Within r²SCAN+rVV10 with HSE06 band edges, antiperovskite Sr3BiN(110) on trigonal Ho2O2Se(01-11) (remark: 4f levels left out) is found to have a valence offset (film less substrate) of 2.63 eV and a conduction offset (film less substrate) of 0.393 eV.
Ir(111) in contact with CaTiO3(001) (orthorhombic perovskite structure) was studied in r²SCAN+rVV10 with HSE06 band edges, where its electron barrier equals 0.620 eV.
Within r²SCAN+rVV10 with HSE06 band edges, the 2D heterostructure InOBr/In2Se3-tet is found to have an electron barrier from the lower sheet into the upper of -0.301 eV.
Cr on BP(001) was studied in r²SCAN with HSE06 band edges (remark: this method failed a lab check: a barrier's change between two contacts on one III–V crystal; this method failed a lab check: a barrier's change between two nitrides or other such compounds on Si or Ge), where its electron barrier equals 0.948 eV and its hole barrier equals 0.999 eV.
Sr/amorphous HfO2 was studied in r²SCAN with HSE06 band edges (remark: a learned potential made the glass; doubtful), where its hole barrier equals 4.67 eV.
triclinic HfZrO4(001) [baddeleyite (001)] on a rhombohedral BaSnF6(10-10) substrate was studied in r²SCAN+rVV10, where its work of separation equals 1.39 J/m², its shortest distance across equals 2.02 Å and its interface dipole equals 0.817 eV.
Within DFT (r2SCAN), orthorhombic SrHfO3 (Pnma) is found to have a density of 7.64 g/cm³, an energy above competing phases of -49 meV/atom and a cohesive energy of 6.99 eV/atom. In experiments on it, the density is 7.6 g/cm³ (orthorhombic perovskite).
tetragonal BaHfN2(001) on cubic GaAs(110), fit 2 was studied in r²SCAN+rVV10 with HSE06 band edges, where its valence offset (film less substrate) equals 0.798 eV and its conduction offset (film less substrate) equals 1.63 eV.
Within r²SCAN+rVV10 with HSE06 band edges, cubic ZnAl2O4(110) on cubic Ge(110) is found to have a valence offset (film less substrate) of -3.96 eV and a conduction offset (film less substrate) of 1.41 eV.
Ru3Mo/amorphous Al2O3 was studied in DFT (r2SCAN) (remark: a learned potential made the glass), where its work function of the parted electrode equals 4.30 eV and its unrelaxed work of separation equals 1.94 J/m².
CaSi on SiGe(110) was studied in DFT (r2SCAN), where its interface energy equals 0.552 J/m².
bcc Ta(110) on a cubic GaAs(110) substrate was studied in r²SCAN+rVV10, where its shortest distance across equals 2.48 Å and its interface dipole equals 0.777 eV.
I41md NbAs(103) on R-3c NdAlO3(11-20) was studied in r²SCAN+rVV10 with HSE06 band edges (remark: this method failed a lab check: a barrier's change between two metals on one substrate; 4f levels left out), where its electron barrier equals 2.00 eV and its hole barrier equals 3.67 eV.
monoclinic NdS2(100) on a cubic GaAs(100) substrate was studied in r²SCAN+rVV10, where its work of separation equals 0.989 J/m², its shortest distance across equals 2.57 Å and its interface dipole equals 0.0261 eV.
orthorhombic BiInO3(110) on a chalcopyrite CuAlTe2(001) substrate, fit 2 was studied in r²SCAN+rVV10, where its shortest distance across equals 1.76 Å.
A15 Nb3Te(111) on a monoclinic MgGeO3(11-1) substrate was studied in r²SCAN+rVV10, where its shortest distance across equals 1.83 Å and its interface dipole equals -1.26 eV.
Within DFT (r2SCAN), H-phase Ti2CS is found to have a shear modulus of 141 GPa and a Young's modulus of 338 GPa. Measurements on it find a shear modulus of 125 GPa (hexagonal 211 MAX phase, ceramic, 300 K, ultrasonic echo-pulse) and a Young's modulus of 290 GPa (211 MAX phase).
Within DFT (r2SCAN), the (011) surface of La3AlGe (Fmmm) is found to have a work function of 2.28 eV.
Within r²SCAN+rVV10 with HSE06 band edges, R-3 MgPSe3(0001) on P63mc ZnO(0001)A is found to have a valence offset (film less substrate) of 1.30 eV and a conduction offset (film less substrate) of 1.78 eV.
fcc Pt(111) on a tetragonal YPO4(110) substrate was studied in r²SCAN+rVV10, where its shortest distance across equals 2.18 Å and its interface dipole equals 0.815 eV.
the 2D heterostructure SbI3/In2Se3-oct was studied in HSE06 with r²SCAN's spin-orbit shift, where its theoretical lower sheet's gap equals 1.50 eV and its theoretical upper sheet's gap equals 2.42 eV.
Within r²SCAN+rVV10 with HSE06 band edges, fcc Al(111)/antiperovskite Sr3BiN(110) (remark: this method failed a lab check: a barrier's change between two metals on one substrate) is found to have an electron barrier of 0.821 eV.
Within r²SCAN+rVV10, tetragonal FePt(100) on a monoclinic LaTaO4(001) substrate is found to have a shortest distance across of 2.02 Å and an interface dipole of 1.84 eV.
Within HSE06+SOC, the In0.4375Al0.4375Ga0.125As0.875P0.125/Zn0.5625Cd0.4375S0.375Te0.625 heterojunction, strained to InP (110) is found to have a hole barrier from the first layer into the second of 0.0332 eV, a theoretical first layer's gap of 1.33 eV and a theoretical second layer's gap of 1.47 eV.
Ru(0001) in contact with MgGa2O4(001) (spinel structure) was studied in r²SCAN+rVV10 (remark: this method failed a lab check: a work of adhesion's change between two substrates), where its work of separation equals 1.31 J/m², its work of adhesion (at most twice the metal's surface energy) equals 1.31 J/m² and its contact angle equals 127 degrees.
cubic Ca(111) on a trigonal CaZn2P2(0001) substrate was studied in r²SCAN+rVV10, where its shortest distance across equals 2.95 Å and its interface dipole equals -1.08 eV.
hexagonal Hf(0001) on a C15 YPt2(111) substrate was studied in r²SCAN+rVV10, where its work of separation equals 4.88 J/m², its shortest distance across equals 2.73 Å and its contact potential equals -0.234 eV.
Within HSE06+SOC, the MgSSe (Se fraction 0.6875)/CdSTe (Te fraction 0.3125) heterojunction, strained to InP (001) is found to have an electron barrier from the first layer into the second of -1.24 eV, a hole barrier from the first layer into the second of -1.27 eV, a theoretical first layer's gap of 3.65 eV and a theoretical second layer's gap of 1.15 eV.
Within DFT (r2SCAN), Zr6CuO (P-1) is found to have a density of 6.77 g/cm³, an energy above competing phases of 90 meV/atom, a cohesive energy of 5.83 eV/atom and a states at Fermi level of 0.77 per eV per atom.
Within r²SCAN+rVV10, hexagonal Re(0001) on a cubic HfO2(111) substrate is found to have a shortest distance across of 2.22 Å and an interface dipole of 0.999 eV.
orthorhombic FeSe2(101) on a kesterite Cu2ZnGeTe4(100) substrate, fit 2 was studied in r²SCAN+rVV10, where its work of separation equals 0.524 J/m², its shortest distance across equals 2.50 Å and its interface dipole equals 0.424 eV.
cubic CaTe(100) on a cubic Ca3SnO(100) substrate was studied in r²SCAN+rVV10, where its work of separation equals 0.649 J/m², its shortest distance across equals 2.22 Å and its interface dipole equals 0.768 eV.